{"compound": "Ba2O3Pd", "space_group": "Immm", "system": "-1.5% equibiaxial strain in (001)", "method": "MACE-MPA-0 (machine-learned potential)", "V/N [Å3/atom]": 17.8, "observed": "unstrained Ba2O3Pd (Immm): volume = 17.39 Å³/atom (diffraction)"}